Calculated properties

crystal & space group & case & functional & remark & average volume per atom [Å^3/atom] & experimental value \\
\hline
AgAl$_{3}$Cu$_{2}$O$_{6}$ & C2/m & - & DFT-LDA & - & 10.0 & - \\
LuScSi2O7 & C2 & - & r2SCAN meta-GGA & - & 12.0 & - \\
AuIn3As2Te2 & P-4m2 & - & r2SCAN meta-GGA & - & 30.9 & - \\
Nb$_{2}$P$_{4}$WZr & Pmm2 & - & OFR2 & - & 16.0 & - \\
bcc niobium & - & - & DFT (PBEsol) & - & 17.5 & volume 18.56 Å³/atom (diffraction) \\
LaO$_{6}$Sr$_{2}$Ta & R$\bar{3}$ & - & DFT-LDA & - & 14.7 & - \\
Cu$_{5}$FePt$_{2}$ & I4/mmm & - & EAM (force field) & not the ground state & 11.9 & - \\
TiSiC2 & P-4m2 & - & SCAN & - & 11.7 & - \\
SrSnP2O8 & C2/m & - & MACE-MPA-0 (machine-learned potential) & - & 14.0 & SrSnP2O8 (C2/c): volume 13.23 Å³/atom (293 K, diffraction) \\
CaZnSi & P63/mmc & - & r2SCAN meta-GGA & - & 21.0 & - \\
Nb$_{3}$Ta$_{2}$ & Fmmm & - & HSE06 hybrid DFT & - & 18.0 & - \\
SnPb3S3Se & Pmmm & - & HISS+SOC & - & 26.3 & - \\
Ga$_{4}$InP$_{5}$ & R3m & -2% [0001] uniaxial strain & DFT (PBEsol) & - & 20.9 & - \\
HgCd3STe3 & R3m & - & Stillinger-Weber (force field) & - & 31.4 & - \\
BHf$_{2}$Ru$_{6}$ & Fm$\bar{3}$m & - & HSE06 hybrid DFT & - & 14.0 & - \\
CuRh$_{2}$V & Fm$\bar{3}$m & - & DFT (PBEsol) & - & 12.8 & - \\